Calculated properties

According to SevenNet-l3i5 (machine-learned potential), Pd2GeSi (Pmma) has a volume of 15.5 Å³/atom. According to AM05, neptunium monophosphide (P63/mmc) has a volume of 20.9 Å³/atom. According to HSE06+D3(BJ), C5H5N3O (P-1) (under 6 GPa) has a volume of 7.6 Å³/atom. Experimentally, C5H5N3O (P-1) at ambient pressure has a volume of 9.62 Å³/atom (122 K, diffraction). At the r2SCAN+rVV10 level, CAsF5N2OS2 (P21/c) shows a volume of 13.8 Å³/atom. Experimentally, it has a volume of 14.87 Å³/atom (diffraction).